Simulation summary

## Zn4Si2O7(OH)2·H2O (space group Imm2)
DFT-r2SCAN results
net moment: 0.00 μB/atom

## NiZnSb$_2$ (space group P$\bar{3}$m1)
DFT-r2SCAN results
net moment: 0.00 μB/atom

## Ag$_2$CdZn$_3$Ga$_2$S$_8$ (space group P1)
r2SCANh results
net moment: 0.00 μB/atom

## Co2FeSe4 (space group C2/m)
r2SCAN+rVV10 results
net moment: 0.00 μB/atom

## Cs$_2$In$_4$O$_7$ (space group P$\bar{3}$1m)
DFT-r2SCAN results
net moment: 0.00 μB/atom

## Yb$_4$Ni$_2$C$_5$ (space group Pmm2)
DFT-r2SCAN results
remark: the magnetic order is undecided
net moment: 0.11 μB/atom

## CuBe$_2$ (space group Fd$\bar{3}$m)
DFT-r2SCAN results
net moment: 0.00 μB/atom

## InWO$_4$ (space group Cmmm)
r2SCAN+U results
remark: the magnetic order is undecided
net moment: 0.17 μB/atom

## HfSiS (space group P4/nmm)
r2SCAN+rVV10 results
net moment: 0.00 μB/atom

## Mg$_7$Cd$_8$BeSe$_8$S$_8$ (space group Cm)
HSEsol results
net moment: 0.00 μB/atom

## CaNi$_3$RhC (space group P6/mmm)
r2SCAN+rVV10 results
remark: the magnetic order is undecided
net moment: 0.00 μB/atom

## Y$_{15}$FeGe$_{16}$O$_{56}$ (space group Cm)
DFT-r2SCAN results
remark: the magnetic order is undecided
net moment: 0.06 μB/atom

## Rb$_2$PdF$_5$ (space group P4/mmm)
r2SCAN+rVV10 results
net moment: 0.00 μB/atom

## ZnInGeAs$_3$ (space group I$\bar{4}$2d)
r2SCAN+rVV10 results
net moment: 0.00 μB/atom

## phi-AgIn2 (space group I4/mcm)
DFT-r2SCAN results
net moment: 0.00 μB/atom

## CeIrZn$_2$ (space group Cmcm)
DFT-r2SCAN results
net moment: 0.00 μB/atom

## ZrNbGa (space group I4/mmm)
r2SCAN+rVV10 results
net moment: 0.00 μB/atom

## HgZn$_{15}$O$_{16}$ (space group Cm)
B3LYP results
net moment: 0.00 μB/atom

## Y$_2$AlH$_2$ (space group Cmcm)
DFT-r2SCAN results
net moment: 0.00 μB/atom

## La$_3$ScO$_6$ (space group Ia$\bar{3}$)
DFT-HSE06 results
net moment: 0.00 μB/atom

## HgAl$_2$Se$_4$ (space group Fd$\bar{3}$m)
DFT-r2SCAN results
net moment: 0.00 μB/atom

## Fe$_4$CoGe$_2$ (space group R$\bar{3}$m)
DFT-r2SCAN results
net moment: 1.59 μB/atom

## Sr$_3$AuZr$_4$(AsO$_4$)$_8$ (space group P1)
DFT-PBEsol results
remark: the magnetic order is undecided
net moment: 0.02 μB/atom

## La2Zr2O7 (space group Fd-3m)
DFT-HSE06 results
net moment: 0.00 μB/atom

## Zn2GaO2N (space group Cmc21)
B3LYP results
net moment: 0.00 μB/atom

## Y$_4$In$_3$Al(AsO$_4$)$_8$ (space group I$\bar{4}$2m)
B3LYP results
net moment: 0.00 μB/atom

## MoAl$_{31}$Sb$_8$As$_{24}$ (space group Cm)
r2SCAN+rVV10 results
net moment: 0.00 μB/atom

## GdTiO$_3$ (space group Pnma)
r2SCAN+U results
net moment: 1.20 μB/atom
expt.: saturation moment per atom = 1.216 μB (single crystal, 5 K, vibrating-sample magnetometry at 9 T)

## Ni8Si2P (space group C2/m)
DFT-r2SCAN results
net moment: 0.00 μB/atom

## Ba(BF4)F (space group Pmn21)
r2SCAN+rVV10 results
net moment: 0.00 μB/atom

## P$_4$O$_7$ (space group P2$_1$/c)
r2SCAN+rVV10 results
net moment: 0.00 μB/atom

## Nb$_6$RhAu (space group Pm$\bar{3}$)
DFT-r2SCAN results
net moment: 0.00 μB/atom